First-principles data

Within HSE, BiInO3 [Pbam] is found to have a computed E_g^dir of 3.90 eV.
Within HSE, Ag2 As1 Cu1 O4 [P1] is found to have a computed E_g^dir of 1.67 eV.
Within HSE, phosphenic fluoride [P21] is found to have a computed E_g^dir of 7.74 eV.
Within r²SCAN, Cs15 O16 P4 Se4 V1 [I-4] is found to have a computed E_g^dir of 1.91 eV.
Within HSE, K2NiF4-type strontium orthotitanate is found to have a computed E_g^dir of 3.71 eV.
Within HSE, Ba1 Gd1 Si1 Te2 Y1 [P3m1] is found to have a computed E_g^dir of 0.34 eV.
Experiment gives AgInS2 (I-42d) a band gap of 1.87 eV (300 K). Within HSE, silver indium sulfide [Pnma] is found to have a computed E_g^dir of 1.40 eV.
Within r²SCAN+rVV10, the bismuth niobium oxide Bi2NbO5 [P21/c] is found to have a computed E_g^dir of 1.66 eV.
Within r²SCAN, YTi3N5 [Cm] is found to have a computed E_g^dir of 1.07 eV.
Within HSE, the iron molybdenum oxide Fe3MoO6 [Ia-3] is found to have a computed E_g^dir of 1.06 eV and a D_calc of 5.57 g/cm³.
Within r²SCAN+rVV10, bismuth disulfide [P21/c] is found to have a computed E_g^dir of 1.33 eV.
Experimentally, Ga0.5Al1.5O3 (alloy, R-3c) has a band gap of 7.88 eV (film, XPS energy-loss onset). ordered Ga0.5Al1.5O3 [R-3] was studied in r²SCAN, where its computed E_g^dir equals 5.88 eV.
Al2 Be1 N4 Si1 [I-42m] was studied in HSE, where its computed E_g^dir equals 4.69 eV.
Within HSE, H2 Mg1 N1 Sc1 [P3m1] is found to have a computed E_g^dir of 3.59 eV.
TaVO3F4 [Pm] was studied in HSE, where its computed E_g^dir equals 3.38 eV.
the lead technetium oxide PbTcO3 [Imma] was studied in HSE, where its computed E_g^dir equals 2.61 eV, its D_calc equals 9.37 g/cm³ and its signed distance to the hull of all other phases (positive above) equals 23 meV atom⁻¹.